crystal, space group, method, volume [A^3/atom], measured
Cd4ZnSe5, R3m, r²SCAN+rVV10, 27, -
YAgTe2, P-421m, r²SCAN, 30, -
BaPtSi2P, I4mm, PBEsol, 19, -
Co2As, Amm2, r²SCAN, 12, Co2As (P-62m): volume 12.40 Å³/atom (diffraction)
Sn3O4, P21/c, r²SCAN+rVV10, 16, -
MgAl5, P63/mmc, r²SCAN, 17, -
Mo4BP3, P63/mmc, PBEsol, 13, -
PdCrF5, C2/c, r²SCAN+U, 13, -
Sr2Bi2ZnTi3O12, Cm, r²SCAN, 13, -
TiMnCo4Ge2, I41/amd, r²SCAN, 12, -
Cu3Ta7O19, P63/m, r²SCAN+U, 12, -
NaLiYScSeS3, R3m, r²SCAN, 21, -
Ba3BiFeTi3O12, R3m, r²SCAN+U, 13, -
Y9Sn4Se10, C2/m, r²SCAN, 26, -
WMoAlB2, Cmcm, r²SCAN, 11, -
K3TmO3, C2/m, HSE06, 21, -
TiSi3C4, P3m1, HSE06, 11, -
Zr2TiO3, P-62m, r²SCAN+U, 12, -
ordered Ta1.5Nb0.5MoCN2, Pm, r²SCAN, 11, -
ordered Mg2.75Hg0.25As2, Cc, r²SCAN+rVV10, 24, -
MnAl3Sb3Se, R3m, HSE06, 29, -
Ca2(O2)F2, P-1, r²SCAN+rVV10, 13, -
K3WN3, C2/m, r²SCAN, 20, -
Li2Zn3O4, I-43m, r²SCAN, 11, -
Ba3PdO4, Cmcm, r²SCAN+rVV10, 19, -
AgGaSeS, Cc, r²SCAN, 23, -
Na10Cu5Ti4GeO20, C2/m, r²SCAN+U, 11, -
Zn2PtO4, P2/c, r²SCAN, 11, -
TiNb, Pnma, r²SCAN+D4, 17, -
Ti3SnO8, P-4m2, r²SCAN+U, 12, -
Cu3HgZn2GaSiTe8, P222, HSE06, 28, -
MoReOs6, P-6m2, r²SCAN, 14, -